2H-tantalum disulfide; LDA; E_f: -1.23 eV atom⁻¹ [expt.: formation enthalpy = -354 kJ/mol (powder, Kubaschewski's thermochemical tables)]
Ta3Nb3P2N4 (space group P1); LDA (remark: doubtful: it includes the strain energy of another functional's geometry); E_f: -1.07 eV atom⁻¹
InMn2AlGe2 (space group P4mm); PET-OMat-S (machine-learned potential); E_f: -0.08 eV atom⁻¹
SnSi5C3Ge3 (space group Pm); PBE; E_f: 0.31 eV atom⁻¹